| Formula | Space group | Case | Functional | Remark | Result | lab value |
|---|---|---|---|---|---|---|
| lithium hafnate | No. 12 | - | DFT-LDA | - | lattice constant a 9.338 Å; lattice constant b 4.131 Å; lattice constant c 3.159 Å; density 6.551 g/cm³; mean distance to the nearest neighbour 1.943 Å; β of the conventional cell 90.28 ° | Li2HfO3 (Cc): density 6.54 g/cm³ (directly measured, not X-ray density) |
| MnRuP2 | Pmc21 | - | DFT (PBE) | - | lattice constant a 2.988 Å; lattice constant b 6.095 Å; lattice constant c 5.464 Å; density 7.276 g/cm³; mean distance to the nearest neighbour 2.275 Å; shortest distance between two atoms 2.244 Å | - |
| pyrargyrite silver thioantimonite | - | Sn_{Sb} defect, 1/6 substitution | DFT (r2SCAN) | - | lattice constant a 10.84 Å; lattice constant c 9.347 Å; mean distance from the doped site to its 3 nearest neighbours 2.545 Å; change in volume per atom -0.907 % | - |
| ScGa3Al2N6 | No. 156 | - | DFT (PBE) | - | lattice constant a 3.230 Å; lattice constant c 15.74 Å | - |
| GaAl3N4 | No. 215 | C_{N} defect, 1/16 substitution | DFT (PBEsol) | - | lattice constant a 4.425 Å; mean distance from the doped site to its 4 nearest neighbours 1.957 Å; change in volume per atom 1.087 % | - |
| CsKHI | P4mm | - | DFT-LDA | - | lattice constant a 4.538 Å; lattice constant c 7.541 Å | - |
| beta-GaAlO3 | C2/m | - | DFT (PBE) | - | lattice constant a 12.17 Å; lattice constant b 2.994 Å; lattice constant c 5.788 Å; density 4.701 g/cm³; mean distance to the nearest neighbour 1.867 Å; β of the conventional cell 104.2 ° | - |
| TaMoS3Se | No. 156 | In_{Ta} defect, 1/4 substitution | r2SCAN+D3(BJ) | - | lattice constant a 3.317 Å; lattice constant c 12.43 Å; mean distance from the doped site to its 6 nearest neighbours 2.576 Å; change in volume per atom 2.413 % | - |
| body-centered cubic potassium | - | - | DFT (PBE) | doubtful | lattice constant a 5.278 Å | a = 5.344 Å |
| SrMg2 | No. 194 | - | DFT-LDA | - | lattice constant a 6.341 Å; lattice constant c 10.01 Å | a = 6.43, c = 10.47 Å (C14 (MgZn2 type)) |
| selenium | No. 152 | - | DFT (PBEsol) | - | lattice constant a 4.039 Å; lattice constant c 5.125 Å | a = 4.364, c = 4.959 Å (gray, hexagonal) |
| Hf3ZrN4 | No. 123 | - | DFT (r2SCAN) | - | lattice constant a 3.202 Å; lattice constant c 9.069 Å | - |
| CdZn2S2Se | Imm2 | Cl substituting for Se, 1 in 5 | DFT (PBE) | - | lattice constant a 3.980 Å; lattice constant b 4.038 Å; lattice constant c 17.48 Å; mean distance from the doped site to its 4 nearest neighbours 2.687 Å; change in volume per atom 1.267 % | - |
| SrPbHfTiO6 | No. 82 | vanadium substitutional on Ti, 1/4 substitution | DFT (PBEsol) | - | lattice constant a 5.608 Å; lattice constant c 8.061 Å; mean distance from the doped site to its 6 nearest neighbours 1.930 Å; change in volume per atom -0.561 % | - |
| Ru5Pt3 | No. 5 | - | DFT (PBEsol) | - | lattice constant a 9.150 Å; lattice constant b 4.707 Å; lattice constant c 5.446 Å; β of the conventional cell 107.9 ° | - |
| delta-titanium hydride | - | - | DFT (PBE) | - | lattice constant a 4.422 Å | a = 4.46 Å (γ, face-centred cubic) |
| rock-salt SnSe | Fm-3m | - | DFT (PBE) | - | lattice constant a 6.034 Å | a = 6.02 Å (cF8) |
| Mn2Al2PbGe | P4mm | - | DFT-LDA | - | lattice constant a 3.976 Å; lattice constant c 5.941 Å | - |
| MoSTe | P3m1 | I substituting for Te (site 4 of 4), 25% I | PBE+D3(BJ) | - | lattice constant a 3.313 Å; lattice constant c 26.12 Å; mean distance from the doped site to its 3 nearest neighbours 2.812 Å; change in volume per atom 1.144 % | - |
| In4Al2As3Sb3 | No. 156 | - | DFT (PBEsol) | - | lattice constant a 4.377 Å; lattice constant c 21.41 Å | - |
| NbWMoSi6 | No. 42 | - | DFT (PBEsol) | - | lattice constant a 4.552 Å; lattice constant b 7.931 Å; lattice constant c 13.65 Å | - |
| Mg2GeSiO6 | No. 146 | Ga_{Mg} defect (site 2 of 2), 1/8 substitution | DFT (PBEsol) | - | lattice constant a 4.878 Å; lattice constant c 13.79 Å; mean distance from the doped site to its 6 nearest neighbours 2.202 Å; change in volume per atom 1.904 % | - |
| WC-type niobium nitride | - | Cl_{N} defect, 1/18 substitution | DFT (PBEsol) | - | lattice constant a 2.956 Å; lattice constant c 2.878 Å; mean distance from the doped site to its 6 nearest neighbours 2.335 Å; change in volume per atom 2.345 % | - |
| ScHf5 | No. 189 | Nb_{Sc} defect, 1/6 substitution | DFT (PBEsol) | - | lattice constant a 5.471 Å; lattice constant c 4.979 Å; mean distance from the doped site to its 12 nearest neighbours 3.103 Å; change in volume per atom -0.627 % | - |
| InBP2 | - | slab model of the (11-20) surface, ca. 7 Å thick, in the ordered crystal's own setting | DFT (PBEsol) | - | lattice constant a 6.285 Å; lattice constant b 6.607 Å; mean distance to the nearest neighbour 2.082 Å; height between the outermost atoms 6.535 Å | - |
| SnPtSe4 | No. 10 | - | rev-vdW-DF2 | - | lattice constant a 5.518 Å; lattice constant b 3.835 Å; lattice constant c 6.615 Å | - |
| GeSi2N4 | Pm | In substituting for Ge (site 2 of 2), 1 in 4 | DFT (PBEsol) | - | lattice constant a 7.836 Å; lattice constant b 2.997 Å; lattice constant c 7.853 Å; mean distance from the doped site to its 4 nearest neighbours 2.005 Å; change in volume per atom 3.470 % | - |
| Na2Li2TeSe | No. 160 | - | DFT (PBEsol) | - | lattice constant a 4.722 Å; lattice constant c 23.04 Å | - |
| Sn3GeO8 | No. 65 | In_{Sn} defect (site 2 of 2), 1/6 substitution | DFT (PBEsol) | - | lattice constant a 6.667 Å; lattice constant b 6.641 Å; lattice constant c 6.309 Å; mean distance from the doped site to its 6 nearest neighbours 2.141 Å; change in volume per atom 1.359 % | - |
| hafnium tetrachloride | No. 13 | - | PBE+D3(BJ) | - | lattice constant a 6.310 Å; lattice constant b 7.385 Å; lattice constant c 6.176 Å; density 3.900 g/cm³; mean distance to the nearest neighbour 2.376 Å; β of the conventional cell 108.6 ° | a = 6.327, b = 7.377, c = 6.2 Å (diffraction, on the paper's own axes), density 3.9 g/cm³ |
| YSc3InN5 | No. 8 | - | DFT (PBEsol) | - | lattice constant a 10.78 Å; lattice constant b 3.256 Å; lattice constant c 7.929 Å | - |
| ZrTiO4 | Pmc21 | P substituting for O (next to 2 Zr), 6.25% P | DFT (PBEsol) | - | lattice constant a 3.838 Å; lattice constant b 9.343 Å; lattice constant c 5.695 Å; mean distance from the doped site to its 2 nearest neighbours 2.588 Å; change in volume per atom -7.600 % | - |